First-principles data

Crystal & Space group & System & Method & Remark & Result & observed \\
\hline
Fe10Si & - & (100) film, about 10 Å thick, with Ru for the outermost Fe & optPBE-vdW & - & density of states within about 0.2 eV of the Fermi level 1.100 states/eV per atom; spin polarisation near the Fermi level -3.74 %; largest spin moment on one atom 2.613 μB & - \\
tetragonal W$_2$Ag$_2$CuAl$_3$ & No. 99 & neutral $\mathrm{Cu_{W}}$ center (next to 4 Ag and 8 Al), calculated in a cell of 32 atoms & r2SCAN & - & density of states within about 0.4 eV of the Fermi level 0.514 states/eV per atom & - \\
orthorhombic SrLaAgSTe$_2$(010) surface & No. 63 & 21.6 Å thick & PBEsol & - & surface energy 0.58 J/m2 & - \\
AuSn2Bi & R3m & (11-20) surface, 4.3 Å film & r2SCAN & - & work function 4.64 eV & - \\
orthorhombic TiCo$_6$Al$_5$ & No. 65 & neutral $\mathrm{V_{Al}}$ center (site 3 of 3), calculated in a cell of 36 atoms & PBEsol & - & density of states within about 0.4 eV of the Fermi level 0.490 states/eV per atom & - \\
GdPtP & - & (11$\bar{2}$0)-oriented slab, with a thickness of about 10 Å & HSE06 & - & calculated band gap 0.00 eV & - \\
Mg$_2$Ir$_3$Sb & - & (10$\bar{1}$0)-oriented slab, about 8 Å thick, orientation given in the ordered crystal's axes, with zinc in place of the outermost magnesium & r2SCAN & - & work function 4.88 eV & - \\
BaMgAgGe2 & I-4m2 & In substituting for Ge, 1 in 18 & GAM & - & density of states within about 0.4 eV of the Fermi level 0.335 states/eV per atom & - \\
tetragonal Ti$_4$VN$_4$(001) surface & No. 87 & 6.3 Å thick & PBEsol & - & surface energy 1.74 J/m2 & - \\
Ba2Bi2O5 & Pnma & - & MACE-MPA-0 (machine-learned potential) & - & volume 23.0 Å³/atom & - \\
orthorhombic SiAs$_2$ & No. 55 & ultrathin sheet, 1 layer thick & evGW0@r2SCAN & - & calculated smallest direct gap 2.750 eV & - \\
tetragonal Ta$_3$S$_2$ & No. 139 & $\mathrm{W_{Ta}}$ center (10-fold site), sublattice concentration 1/15 & vdW-DF3-opt1 & - & density of states within about 0.4 eV of the Fermi level 0.499 states/eV per atom & - \\
monoclinic Y$_6$P$_5$Bi & No. 12 & - & r2SCAN & - & volume 24.3 Å³/atom & - \\
TiAg$_2$Al & - & (110)-oriented slab, ca. 8 Å thick, outermost titanium exchanged for tungsten & vdW-DF-C09 & doubtful & density of states within about 0.2 eV of the Fermi level 0.834 states/eV per atom & - \\
monoclinic ordered YHf$_{0.5}$Zr$_{0.5}$N$_2$ & No. 10 & neutral $\mathrm{V_{Hf}}$ center, calculated in a cell of 64 atoms & r2SCAN+SOC & doubtful & density of states within about 0.4 eV of the Fermi level 0.161 states/eV per atom & - \\
triclinic CaSb$_2$F$_{12}$ & No. 2 & ultrathin sheet, 1 layer thick & r2SCAN+D3(BJ) & - & calculated band gap 6.26 eV & - \\
monoclinic ScTaO$_4$(001) surface & No. 4 & 15.4 Å thick & PBEsol & - & ionization energy 4.50 eV & - \\
triclinic ordered In$_{0.25}$Ga$_{0.75}$P$_{0.25}$Sb$_{0.75}$(010) surface & No. 1 & 6.4 Å thick & HSE06 & - & ionization energy 5.10 eV & - \\
In3GaAs4 & Pm & neutral As interstitial, 32-atom cell, from the pure elements & vdW-DF2 & doubtful: it includes the strain energy of another functional's geometry & defect formation energy 3.23 eV & - \\
rhombohedral Mn$_3$C$_2$(0001) surface & No. 167 & 8.8 Å thick & r2SCAN & - & work function 4.89 eV & - \\
trigonal Cu$_2$Al$_3$ & No. 164 & $\mathrm{Ir_{Al}}$ center (11-fold site), sublattice concentration 1/18 & PBEsol & doubtful & substitution energy -1.36 eV & - \\
In4Ga4P3As5 & Pm & neutral As-on-In antisite (site 4 of 4), 32-atom cell, from the pure elements & HSE06 & doubtful: it includes the strain energy of another functional's geometry & defect formation energy 1.83 eV & - \\
monoclinic LiTlSSe & No. 5 & - & DD-RSH-CAM & - & calculated widest gap near the Fermi level 2.240 eV; calculated gap between filled and empty levels 2.240 eV & - \\
monoclinic KTaO$_3$ & No. 15 & $\mathrm{Ca_{K}}$ center, sublattice concentration 1/8 & r2SCAN & - & calculated widest gap near the Fermi level 3.125 eV; calculated gap between filled and empty levels 0.752 eV & undoped KTaO3 (Pm-3m): band gap 3.55 eV (295 K, spectroscopic ellipsometry) \\